Se8 V1 W3 [P-6m2], antimony on the selenium site (site 3 of 4), 1 in every 24 substituted by r2SCAN+D3(BJ) → mean density of states in a window of roughly ±0.4 eV centred on EF 0.266 states/eV per atom, degree of spin polarisation around EF -6.93 %, total magnetic moment per cell 3.055 Bohr magnetons, max. atomic spin moment ms 1.117 Bohr magnetons
VO (vanadium monoxide) [P4/nmm], (001) surface plane, thickness t = 8.9 Å by PBEsol → mean density of states in a window of roughly ±0.2 eV centred on EF 0.776 states/eV per atom, degree of spin polarisation around EF 19.43 %, max. atomic spin moment ms 1.032 Bohr magnetons
Au1 Mg4 Pd1 Pt2 [R-3m], neutral gold monovacancy, 32-atom supercell, referenced to the pure elements by HSE06 (remark: doubtful: it includes the strain energy of another functional's geometry) → energy of formation 0.9 eV
Lu1 Mo1 O4 [C2/c], zirconium on the lutetium site, 1 in every 4 substituted by r²SCAN → lattice constant a 6.832 angstrom, unit-cell parameter b 10.74 angstrom, lattice constant c 5.026 angstrom, average bond length at the dopant site (8 nearest neighbors) 2.232 angstrom, change in cell volume per atom -1.800 %
VCu3O6 [Cmc21], (110) surface, 13.2 Å film by HSEsol → theoretical E_gap 2.0 eV
Ge2 Si2 Y3 [C2/m] by r²SCAN → E_f -0.8 eV/atom
Ga1 Mn1 Pd2, slab model of the (100) surface, thickness ≈ 8 Å, indexed as {110} in the underlying tetragonal cell by r²SCAN → max. atomic spin moment ms 4.497 Bohr magnetons
Cu2SnS3 (dicopper tin trisulfide) [Cmc21] by HSEsol → theoretical minimum direct energy gap 0.691 eV
Ge5 Si8 Sn1 [Cm], neutral silicon monovacancy (site 5 of 8), simulation box of 28 atoms by r2SCAN+SOC → theoretical occupied-unoccupied gap 0.000 eV
Cd3 Hg2 Mg1 Te6 [P1], antimony on the tellurium site (site 1 of 6), 1 in every 12 substituted by r²SCAN → substitution energy E_sub 1.9 eV
B1 F1 K1 O4 P1 [Cc], neutral phosphorus monovacancy, simulation box of 48 atoms by PBEsol+D3(BJ) → total magnetic moment per cell 1 Bohr magnetons, max. atomic spin moment ms 0.757 Bohr magnetons
SrS2 [C2/c] by r2SCAN+rVV10 → V/N 25 Å3/atom
Mn2PtNi9 [Cmmm], neutral Pt-on-Ni antisite (site 4 of 4), 24-atom cell, from the pure elements by HSE06 (remark: doubtful: it includes the strain energy of another functional's geometry) → energy of formation 0.0 eV
ilmenite-type lithium niobate, iron on the lithium site, 1 in every 8 substituted by PBEsol → theoretical occupied-unoccupied gap 0.000 eV
Hf1 Nb1 S2 Te2 [P2/m], atomically thin sheet, 1 monolayer by r²SCAN → WF 4.8 eV
Cd1 Hg2 S3 [I-4m2], (100) surface plane, thickness t = 8.3 Å by HISS+SOC → E_vac − E_CBM 4.4 eV
Ag2 Au2 Sr1 [I4/mmm], copper on the silver site, 1 in every 10 substituted by r²SCAN → substitution energy E_sub 0.3 eV
C1 Mg1 Ti2 [R-3m], silicon on the carbon site, 1 in every 7 substituted by TM → mean density of states in a window of roughly ±0.4 eV centred on EF 0.610 states/eV per atom
Co1 Ni2 Pt2 [R3m] by EAM (force field) → V/N 13 Å3/atom
Mg1 Rh4 Zn3 [R-3m] by optB88-vdW → mean density of states in a window of roughly ±0.4 eV centred on EF 0.830 states/eV per atom
Se2 Te1 [C2], atomically thin sheet, 1 monolayer by r2SCAN+D3(BJ)+SOC → electron band mass 0.48 m₀
ScRu2RhGa4 [R-3m], Ge substituting for Ga (next to 6 Ga, 3 Rh, 4 Ru and 1 Sc), 1 in 16 by PBEsol → substitution energy E_sub 0.3 eV
Cu2 O1 Ti3 [P4132], (001) surface plane, thickness t = 6.6 Å by BEEF-vdW → mean density of states in a window of roughly ±0.2 eV centred on EF 1.061 states/eV per atom
Rb2AgBiCl6 (rubidium silver bismuth chloride) [I4/m], (100) surface plane, thickness t = 7.3 Å by HSE06 → E_vac − E_CBM 3.1 eV
MgZn2N2 [P-3m1], (11-20) surface, 6.6 Å film by r²SCAN → surface energy γ 1.4 J m⁻²
F6 Mg1 Pd1 [R-3], (10-10) surface plane, thickness t = 4.3 Å by r2SCAN+D3(BJ)-ATM → theoretical minimum direct energy gap 0.619 eV
Al5 As4 N1 [Cm], (010) surface plane, thickness t = 5.8 Å by r2SCAN+D4 (remark: doubtful: it includes the strain energy of another functional's geometry) → surface energy γ 0.9 J m⁻²
As1 Ba1 Ge1, slab model of the (11-20) surface, thickness ≈ 9 Å, P substituted for the outermost As by MS1 → mean density of states in a window of roughly ±0.2 eV centred on EF 0.356 states/eV per atom
anti-bixbyite magnesium nitride, sodium on the magnesium site, 1 in every 24 substituted by r²SCAN → substitution energy E_sub 3.4 eV
Fe3 Pd5 [Cmmm], neutral iron monovacancy (next to 2 Fe and 10 Pd), simulation box of 32 atoms by r2SCAN+rVV10 → mean density of states in a window of roughly ±0.4 eV centred on EF 0.670 states/eV per atom, degree of spin polarisation around EF -58.73 %, total magnetic moment per cell 43.3 Bohr magnetons, max. atomic spin moment ms 3.479 Bohr magnetons
Sc4As3Se [Pm-3m] by HSE06 → V/N 20 Å3/atom
Cs1 I3 Ni1 [P63/mmc] by HSE06 (remark: not the ground state) → theoretical E_gap 2.5 eV; vs measured: optical gap = 1.47 eV (powder, diffuse reflectance)